Compound & Space group & Theory & Position of the empty 4f level relative to EF [eV] & Mean lanthanide oxidation state in the Hubbard-I limit \\
\hline
tetragonal SmZnSn2 & P4/nmm & the Hubbard-I limit (on PBEsol, with multiplets scaled to measurement) & 1.00 & 3 \\
monoclinic SmAu2Ge2 & P21/m & the Hubbard-I limit (on PBEsol, with multiplets scaled to measurement) & 0.63 & 3 \\
tetragonal SmGa4 & I4/mmm & the Hubbard-I limit (on PBEsol, with multiplets scaled to measurement) & 0.05 & 3 \\
SmAl2Sn2 & P-3m1 & the Hubbard-I limit (on PBEsol, with multiplets scaled to measurement) & 0.48 & 3 \\